Within AM05, FePtNi (#107) (under biaxial strain of +2.4% in the (110) plane, other dimensions fixed) is found to have a density of states within about 0.2 eV of the Fermi level of 0.860 states/eV per atom, a mean Fermi velocity of 3.827 10⁵ m/s, a spin polarisation near the Fermi level of -52.81 % and a largest spin moment on one atom of 2.940 μB.

Within HSEsol, CuLuSe2 (#156) is found to have a calculated smallest direct gap of 1.573 eV.

CsPbGaCl6 (P312) was studied in MACE-MPA-0+D3(BJ) (machine-learned potential), where its lowest optical phonon at the zone centre (negative if imaginary) equals -34.69 cm⁻¹.

Within r2SCAN, NH4At (#44) ((001) biaxial strain, ε = -1%) is found to have a volume of 17.1 Å³ per atom.

Within LDA, orthorhombic InVO4 (ε_[100] = +0.8%, uniaxial) is found to have a volume of 13.2 Å³ per atom. In experiments on unstrained InVO4 (Cmcm), the volume is 13.53 Å³/atom (diffraction).

Within SevenNet-l3i5 (machine-learned potential), Zr2Hf3Ir (#166) is found to have a bulk modulus of 125 GPa.

Mn3Si (Pm-3n) was studied in r2SCAN-L, where its calculated band gap equals 0.00 eV. In the lab, Mn3Si (Fm-3m) shows a band gap of 0 eV (metallic, no gap).

Within PET-OMat-S (machine-learned potential), La4Ni3PtZn2 (#8) is found to have a volume of 21.3 Å³ per atom.

ordered HfSi0.25Ge0.75 (#6) was studied in AM05, where its calculated band gap equals 0.00 eV.

Cd2MgSTe2 (#119) was studied in PBEsol, where its elastic constant C13 equals 38.79 GPa, its elastic constant C33 equals 54.48 GPa, its elastic constant C44 equals 17.47 GPa, its Poisson's ratio (Hill average) equals 0.362, its longitudinal speed of sound in a polycrystal equals 3.584 km/s and its transverse speed of sound in a polycrystal equals 1.664 km/s.

CaMnF6 (#148) ((0001) biaxial strain, ε = +1.5%) was studied in r2SCAN (remark: without LO-TO splitting), where its highest zone-center phonon equals 633 cm⁻¹.

Within r2SCAN, TaCu2Ga3 (#123) is found to have a density of 9.937 g/cm³, a mean distance to the nearest neighbour of 2.662 Å, a lattice constant a of 2.743 Å, a lattice constant c of 11.49 Å and a mean distance from the Ga site to its first shell of neighbours of 2.823 Å.

Within HSE06, NaCl-type MgSe (+3.6% [001] uniaxial strain, lateral dimensions fixed) is found to have a calculated smallest direct gap of 3.159 eV. As measured, unstrained MgSe (zinc blende, F-43m) has a band gap of 4.05 eV (300 K).

Within MGGAC, HgBeZn2S2Se2 (P2) (+3% shear strain between [001] and [010]) is found to have a calculated smallest direct gap of 2.209 eV.

Within PBEsol, Gd2Ru3Pt (#166) is found to have a transverse speed of sound in a polycrystal of 2.155 km/s and an elastic Debye temperature of 277.5 K.

Within PET-OMat-S (machine-learned potential), NiAu3 (P4/mmm) is found to have a formation energy of 0.03 eV per atom.

Within MACE-MPA-0 (machine-learned potential), BaSrSnS4 (#40) is found to have a formation energy of -1.42 eV per atom.

TaMo2N3 (#155) was studied in PET-OMat-S (machine-learned potential), where its bulk modulus equals 362 GPa.

Within HISS+SOC, MgLa2Y (#99) is found to have a density of states within about 0.2 eV of the Fermi level of 0.995 states/eV per atom and a mean Fermi velocity of 2.851 10⁵ m/s.

Within PBEsol, Au6Ag (P4/mmm) is found to have an elastic constant C33 of 175.7 GPa, an elastic constant C44 of 48.90 GPa, a Poisson's ratio (Hill average) of 0.389, a longitudinal speed of sound in a polycrystal of 3.393 km/s, a transverse speed of sound in a polycrystal of 1.445 km/s and an elastic Debye temperature of 184.7 K.

Within PET-OMAD-S (machine-learned potential), KRbAl2Se4 (#6) is found to have a lowest optical phonon at the zone centre (negative if imaginary) of 21.17 cm⁻¹.

Within HSE06, ZnAu2Sn (#6) is found to have a calculated band gap of 0.00 eV.

Y2C electride was studied in rSCAN, where its calculated band gap equals 0.00 eV. Experimentally, Y2C (R-3m) has a band gap of 0 eV (metallic, no gap).

Within r2SCAN, KRhO2 (#166) is found to have a lowest optical phonon at the zone centre (negative if imaginary) of 140.3 cm⁻¹, a mean lattice thermal conductivity at 300 K of 35.69 W/(m K), a lattice thermal conductivity across the c axis at 300 K of 47.67 W/(m K) and a mean lattice thermal conductivity at 300 K with a single isotope of each element of 37.00 W/(m K).

Within BEEF-vdW, 1T-TaSe2 (P-3m1) (+1.6% uniaxial strain along [11-20]) is found to have a lowest optical phonon at the zone centre (negative if imaginary) of 134.4 cm⁻¹.

SnPbSeTe (#25) was studied in r2SCAN, where its volume equals 32.4 Å³ per atom.

InPtAl5 (#123) was studied in r2SCAN, where its density equals 5.847 g/cm³, its mean distance to the nearest neighbour equals 2.662 Å, its lattice constant a equals 4.171 Å, its lattice constant c equals 7.260 Å and its mean distance from the In site to its 12 nearest neighbours equals 2.989 Å.

ZnYPd2 (#123) was studied in PBEsol, where its lowest optical phonon at the zone centre (negative if imaginary) equals 100.4 cm⁻¹.

Within MACE-MPA-0 (machine-learned potential), AuBiO4 (I-4) (remark: doubtful: it relaxed to a cell whose proportions differ from the given one's by over 8%) is found to have a volume of 17.6 Å³ per atom.

Within r2SCAN-L, NaICl6 (#148) is found to have a calculated smallest direct gap of 2.554 eV.

TaPd2 (#71) ((001) biaxial strain, ε = +3.6%) was studied in PET-OMat-S (machine-learned potential) (remark: without LO-TO splitting), where its highest zone-center phonon equals 200 cm⁻¹.

Within PBEsol, delafossite CuGaO2 (#166) (P = 5 GPa) is found to have a volume of 10.6 Å³ per atom. Experiment gives CuGaO2 (R-3m) at ambient pressure a volume of 11.32 Å³/atom (diffraction).